Calculated properties

When tetragonal IrPt3Si4Sr4 (space group No. 121) is calculated with optPBE-vdW (remark: doubtful: it includes the strain energy of another functional's geometry), the formation energy is -0.70 eV per atom.
When trigonal HfIr9Nb2 (space group No. 164) is calculated with SevenNet-0 (machine-learned potential), the formation energy is -0.67 eV per atom.
When monoclinic Ca5MgTe6 (space group No. 12) is calculated with HSE06 (remark: doubtful: it includes the strain energy of another functional's geometry), the formation energy is -1.68 eV per atom.
We ran MACE-MPA-0 (machine-learned potential) on tetragonal O6ReSr3 (space group No. 87) and found that its formation energy is -2.57 eV per atom.
We ran MACE-MPA-0 (machine-learned potential) on alpha-O2Te (space group No. 92) and found that its formation energy is -1.21 eV per atom. In the lab, it shows a formation enthalpy of -322.7 kJ/mol.
When monoclinic Hf7Ir6Mo2Ti (space group No. 5) is calculated with MACE-MPA-0 (machine-learned potential), the formation energy is -0.79 eV per atom.
We ran r2SCAN on cubic CuGaIrV (space group No. 216) and found that its formation energy is -0.33 eV per atom.
We ran PET-MAD-S 1.6 (machine-learned potential) on LiAgCu16 (space group C2/m) and found that its formation energy is 0.02 eV per atom.
When cubic Al4Co8NbTi3 (space group No. 221) is calculated with rSCAN (remark: doubtful: it includes the strain energy of another functional's geometry), the formation energy is -0.58 eV per atom.
We ran PBEsol+D3(BJ) on tetragonal CaSSeSn (space group No. 119) and found that its formation energy is -1.50 eV per atom.
When rhombohedral Cu3Ir (space group No. 166) is calculated with r2SCAN, the formation energy is 0.06 eV per atom.
We ran r2SCAN on monoclinic Hg2MgS3 (space group No. 8) and found that its formation energy is -0.70 eV per atom.
We ran PET-OMAD-S+D3(BJ) (machine-learned potential) on monoclinic Al5GaIn2S4Te4 (space group No. 8) and found that its formation energy is -0.44 eV per atom.
When orthorhombic AgBi3Br2O4 (space group No. 38) is calculated with HSE06 (remark: doubtful: it includes the strain energy of another functional's geometry), the formation energy is -1.00 eV per atom.
When orthorhombic Cd2S3Sn4Te3 (space group No. 38) is calculated with PET-OMat-S (machine-learned potential), the formation energy is -0.31 eV per atom.
We ran PET-OMAD-S (machine-learned potential) on orthorhombic C2Nb2Zr (space group No. 71) and found that its formation energy is -0.74 eV per atom.